crystal & space group & method & remark & bulk modulus B [GPa] & expt. \\
\hline
Fe3Co3PtNi5 & Pm, No. 6 & PET-OMat-S (machine-learned potential) & - & 176 & - \\
diamond-cubic Ge & Fd-3m, No. 227 & PET-OMat-S (machine-learned potential) & - & 56 & bulk modulus = 74 GPa (ultrasonic transit times to 6 GPa) \\
TiSiO4 & P2 & MACE-MPA-0 (machine-learned potential) & - & 20 & - \\
HgMg3S2Se2 & P3m1 & r²SCAN+D3(BJ) & - & 56 & - \\
Ni3Au5 & P4mm, No. 99 & PET-OMat-S (machine-learned potential) & - & 152 & - \\
NaVO2 & C2/m & PET-OMat-S (machine-learned potential) & doubtful: the cell is unstable against strain in DFT & 111 & - \\
Cr3InN4 & Pm-3m, No. 221 & SevenNet-l3i5 (machine-learned potential) & not the ground state & 206 & - \\
Sc2Ge2Te5 & P-3m1 & LDA & - & 41 & - \\